DFT results

| Crystal | Space group | Case | Functional | Remark | Result | lab value |
|---|---|---|---|---|---|---|
| GaAlAsSb | P3m1 | - | PET-MAD-S 1.6 (machine-learned potential) | - | formation energy -0.3 eV/atom | - |
| AgAu6Al5 | P3m1 | - | PBEsol | - | density of states within about 0.4 eV of the Fermi level 0.319 states/eV per atom | - |
| SnGeSi2O8 | Imm2 | +1% biaxial strain in the (001) plane | PBEsol | - | longest distance from O to its first shell of neighbours 2.026 Å; strain normal to the (001) plane -0.547 % | - |
| WNb | No. 65 | lattice fixed to that of WMo | PBEsol | - | calculated band gap 0.0 eV | - |
| Sc5In2GaN8 | No. 8 | +0.75% uniaxial deformation along [100] | LAK | - | hole mass (harmonic mean over directions) 0.788 m_e | - |
| PtNiAl3 | P3m1 | at 16 GPa | PBEsol | - | density of states within about 0.2 eV of the Fermi level 0.195 states/eV per atom | - |
| MgCuNCl | I-4m2 | - | PBE | - | calculated band gap 0.0 eV | - |
| SrCaTi2O6 | No. 99 | +3.6% biaxial strain parallel to (001), zero out-of-plane strain | PBEsol | doubtful | shortest distance from Sr to its first shell of neighbours 2.632 Å; longest distance from Sr to its first shell of neighbours 3.030 Å | - |
| AgCuAl | Imm2 | - | PBEsol | - | lowest optical phonon at the zone centre (negative if imaginary) 142.5 cm⁻¹ | - |
| Ru4Co3 | No. 146 | at 10 GPa | r2SCAN | - | density of states within about 0.2 eV of the Fermi level 1.239 states/eV per atom | - |
| TaRuCo2 | No. 123 | [110]–[001] shear strain: +1.8% | MACE-MPA-0 (machine-learned potential) | - | energy relative to the unstrained cell 2.021 meV/atom; shear stress 2.747 GPa | - |
| Ta2Cl | No. 12 | - | PBEsol | - | bulk modulus 127 GPa | - |
| GaAlN2 | No. 156 | - | HSE06 | - | calculated band gap 4.2 eV | - |
| Cs2SiCl2F4 | No. 139 | -0.5% equibiaxial strain in (110) | PET-MAD-S 1.6 (machine-learned potential) | - | volume 23 Å³/atom | - |
| Ge3Cd3STe5 | Pmmm | - | MACE-MPA-0 (machine-learned potential) | - | formation energy -0.2 eV/atom | - |
| Sr2Ag2SiGe | No. 25 | - | PBEsol | - | volume 23 Å³/atom | - |
| Ni | - | - | PBE | - | elastic constant C12 156.2 GPa; elastic constant C44 127.5 GPa; largest spin moment on one atom 0.650 μB; Poisson's ratio (Hill average) 0.294; longitudinal speed of sound in a polycrystal 5.975 km/s; transverse speed of sound in a polycrystal 3.228 km/s | C12 147.3 GPa (fcc), C44 120.1 GPa (single crystal, 303 K, rectangular parallelepiped resonance), ordered moment 0.62 μB (for Ni, neutron scattering), Poisson's ratio 0.312 (polycrystal, 293 K, soft), longitudinal speed of sound 5480 m/s, or 5.48 km/s, transverse speed of sound 3 km/s (isotropic) |
| SnP3 | No. 166 | +3% uniaxial deformation along [0001] | PBE | - | density of states within about 0.2 eV of the Fermi level 0.232 states/eV per atom; energy relative to the unstrained cell 1.959 meV/atom; uniaxial stress, positive in tension 0.866 GPa | - |
| Bi5SbSe2Te7 | No. 156 | - | r2SCAN+D3(BJ) | doubtful: the gap is so narrow that the bands may be inverted | mean electron effective mass 0.30 m_e | - |
| Ga5P2As2Sb | No. 44 | - | PET-MAD-S 1.6 (machine-learned potential) | - | formation energy -0.4 eV/atom | - |
| SnMoS3Se | P3m1 | - | LDA | doubtful: it includes the strain energy of another functional's geometry | formation energy -0.4 eV/atom | - |
| Hg6SSe5 | P3m1 | - | Stillinger-Weber (force field) | - | bulk modulus 54 GPa | - |
| Mn2PtNi5 | No. 123 | - | AM05 | - | calculated band gap 0.0 eV | - |
| ZrSnSSe3 | No. 156 | -1% equibiaxial strain in (0001) | CHGNet 0.3.0+D3(BJ) (machine-learned potential) | - | energy relative to the unstrained cell 0.834 meV/atom; mean in-plane stress, positive in tension -0.602 GPa | - |